Task: estimate the r2SCAN result for Ge5Si3 (space group P-4m2).
Answer: unit cell dimension a 3.948 Å, c lattice constant 11.15 Å, ρ 4.274 g/cm3 and average distance from each atom to its closest neighbor 2.409 Å

Q: What does HSE06+D3 give for CIN (space group R3m)?
A: The unit cell dimension a is 7.070 Å, the c lattice constant is 5.861 Å, the ρ is 3.003 g/cm3, the average distance from each atom to its closest neighbor is 1.439 Å, the shortest C–neighbor distance in the first coordination shell is 1.157 Å and the largest C–ligand distance in the first coordination shell is 1.157 Å.
In the lab, CIN (R3m) shows a = 6.87, c = 6.02 Å (hexagonal).

Q: What does r2SCAN give for Ru3Ta (space group P63/mmc)?
A: The unit cell dimension a is 5.555 Å, the c lattice constant is 4.348 Å, the ρ is 13.84 g/cm3 and the average distance from each atom to its closest neighbor is 2.701 Å.

Q: What does r2SCAN give for MgN2SrZn (space group I4mm)?
A: The unit cell dimension a is 3.626 Å, the c lattice constant is 12.30 Å, the ρ is 4.216 g/cm3 and the average distance from each atom to its closest neighbor is 1.997 Å.

Q: What does r²SCAN+D3(BJ) give for PtSSe (space group R-3m)?
A: The unit cell dimension a is 3.623 Å, the c lattice constant is 32.05 Å, the ρ is 8.373 g/cm3, the average distance from each atom to its closest neighbor is 2.436 Å, the shortest S–neighbor distance in the first coordination shell is 2.411 Å and the largest S–ligand distance in the first coordination shell is 2.411 Å.

Q: What does r2SCAN give for NbPtRu2 (space group P4/mmm)?
A: The unit cell dimension a is 3.918 Å, the c lattice constant is 3.848 Å, the ρ is 13.78 g/cm3 and the average distance from each atom to its closest neighbor is 2.746 Å.

Q: What does HSE06 give for As2In2ORb2 (space group C2/m)?
A: The unit cell dimension a is 13.04 Å, the unit-cell parameter b is 4.302 Å, the c lattice constant is 8.157 Å, the ρ is 4.791 g/cm3, the average distance from each atom to its closest neighbor is 2.545 Å and the interaxial angle β in the conventional cell is 120.9 degrees.

Q: What does HSE06 give for CsRbLi2BrCl3 (space group Cm)?
A: The unit cell dimension a is 15.00 Å, the unit-cell parameter b is 4.205 Å, the c lattice constant is 7.637 Å, the ρ is 2.885 g/cm3, the average distance from each atom to its closest neighbor is 2.666 Å and the interaxial angle β in the conventional cell is 90.36 degrees.

Q: What does r²SCAN+D3(BJ) give for 3R-molybdenum disulfide (space group R3m)?
A: The unit cell dimension a is 3.171 Å, the c lattice constant is 18.40 Å, the ρ is 4.976 g/cm3, the average distance from each atom to its closest neighbor is 2.400 Å, the shortest Mo–neighbor distance in the first coordination shell is 2.400 Å and the largest Mo–ligand distance in the first coordination shell is 2.401 Å.
As measured, MoS2 (R3m) has a = 3.16, c = 18.33 Å (3R) and a density of 5.0098 g/cm³ (3R, single crystal).

Q: What does HSE06 give for Cd3GaIn2P3Se3 (space group Cm) ((010) in-plane biaxial strain of +0.8%)?
A: The unit cell dimension a is 7.265 Å, the unit-cell parameter b is 12.42 Å, the c lattice constant is 7.426 Å, the ρ is 5.068 g/cm3, the average distance from each atom to its closest neighbor is 2.518 Å and the shortest P–neighbor distance in the first coordination shell is 2.395 Å.

Q: What does HSE06 give for Al2As5B2In (space group Imm2)?
A: The unit cell dimension a is 3.766 Å, the unit-cell parameter b is 19.54 Å, the c lattice constant is 5.333 Å, the ρ is 4.781 g/cm3, the average distance from each atom to its closest neighbor is 2.235 Å and the mean interatomic distance between boron and its 4 nearest neighbouring atoms is 2.162 Å.

Task: estimate the r2SCAN result for NiTi2W (space group Immm).
Answer: unit cell dimension a 4.346 Å, unit-cell parameter b 4.347 Å, c lattice constant 6.145 Å, ρ 9.678 g/cm3, average distance from each atom to its closest neighbor 2.661 Å and mean interatomic distance between nickel and its 8 nearest neighbouring atoms 2.661 Å

Q: What does r2SCAN give for TiAu4 (space group I4/m)?
A: The unit cell dimension a is 6.533 Å, the c lattice constant is 3.972 Å, the ρ is 16.37 g/cm3 and the average distance from each atom to its closest neighbor is 2.807 Å.
Measurements on TiAu4 (I4/m) find a = 6.485 Å (NiMo4 type).

Task: estimate the r2SCAN result for chalcopyrite silver aluminum sulfide (space group I-42d) (uniaxial strain ∥ [001]: +1%).
Answer: unit cell dimension a 5.707 Å, c lattice constant 10.45 Å, ρ 3.883 g/cm3, average distance from each atom to its closest neighbor 2.336 Å, shortest S–neighbor distance in the first coordination shell 2.260 Å and largest S–ligand distance in the first coordination shell 2.565 Å
In the lab, unstrained AgAlS2 (chalcopyrite, I-42d) shows a = 5.707, c = 10.28 Å (298 K) and a density of 3.93 g/cm³ (298 K).

Q: What does r2SCAN give for C5MoSi3Ti (space group P3m1) ((0001) in-plane biaxial strain of +1%)?
A: The unit cell dimension a is 3.165 Å, the c lattice constant is 13.34 Å, the ρ is 4.132 g/cm3, the average distance from each atom to its closest neighbor is 1.927 Å, the shortest C–neighbor distance in the first coordination shell is 1.888 Å and the largest C–ligand distance in the first coordination shell is 2.116 Å.

Task: estimate the r2SCAN result for CaMgO2 (space group R-3m) ((0001) in-plane biaxial strain of -2.4%).
Answer: unit cell dimension a 3.110 Å, c lattice constant 15.84 Å, ρ 3.617 g/cm3, average distance from each atom to its closest neighbor 2.192 Å, shortest O–neighbor distance in the first coordination shell 2.152 Å and largest O–ligand distance in the first coordination shell 2.311 Å

Q: What does HSE06 give for rock-salt PbSe (space group Fm-3m) (at 4 GPa)?
A: The unit cell dimension a is 6.033 Å, the ρ is 8.655 g/cm3, the average distance from each atom to its closest neighbor is 3.017 Å, the shortest Pb–neighbor distance in the first coordination shell is 3.017 Å, the largest Pb–ligand distance in the first coordination shell is 3.017 Å and the ΔV/V_0 is -6.558 %.
Measurements on PbSe (rock salt, Fm-3m) at ambient pressure find a density of 8.3 g/cm³ (300 K). Measurements on PbSe (rock-salt, Fm-3m) at ambient pressure find a = 6.12 Å (300 K).

Q: What does r2SCAN give for InTi5 (space group P-62m) ((0001) in-plane biaxial strain of +1%)?
A: The unit cell dimension a is 5.150 Å, the c lattice constant is 4.728 Å, the ρ is 5.415 g/cm3, the average distance from each atom to its closest neighbor is 2.915 Å, the shortest Ti–neighbor distance in the first coordination shell is 2.909 Å and the largest Ti–ligand distance in the first coordination shell is 2.992 Å.

Q: What does PBEsol give for CrLa2MoO8 (space group C2)?
A: The unit cell dimension a is 7.214 Å, the unit-cell parameter b is 11.60 Å, the c lattice constant is 5.092 Å, the ρ is 5.779 g/cm3, the average distance from each atom to its closest neighbor is 1.889 Å and the interaxial angle β in the conventional cell is 131.7 degrees.

Q: What does r2SCAN give for Ag2O5Sc2Se2Sr3 (space group I4/mmm)?
A: The unit cell dimension a is 4.134 Å, the c lattice constant is 28.00 Å, the ρ is 5.597 g/cm3 and the average distance from each atom to its closest neighbor is 2.381 Å.
When it is measured, a = 4.134, c = 27.808 Å (powder XRD).

Task: estimate the r2SCAN result for CoPdSi (space group P4/nmm).
Answer: unit cell dimension a 3.545 Å, c lattice constant 5.983 Å, ρ 8.546 g/cm3, average distance from each atom to its closest neighbor 2.296 Å and mean interatomic distance between cobalt and its 8 nearest neighbouring atoms 2.377 Å

Task: estimate the r²SCAN+rVV10 result for ordered TiMoS0.5Se3.5 (space group P3m1).
Answer: unit cell dimension a 3.371 Å, c lattice constant 25.70 Å, ρ 5.731 g/cm3 and average distance from each atom to its closest neighbor 2.524 Å

Q: What does r2SCAN give for Fe4ScTi (space group F-43m) (remark: doubtful)?
A: The unit cell dimension a is 6.948 Å, the ρ is 6.261 g/cm3, the average distance from each atom to its closest neighbor is 2.597 Å and the mean interatomic distance between iron and its 6 nearest neighbouring atoms is 2.457 Å.

Task: estimate the HSE06 result for KNaCdSnS4 (space group I-4).
Answer: unit cell dimension a 6.952 Å, c lattice constant 9.078 Å, ρ 3.190 g/cm3 and average distance from each atom to its closest neighbor 2.565 Å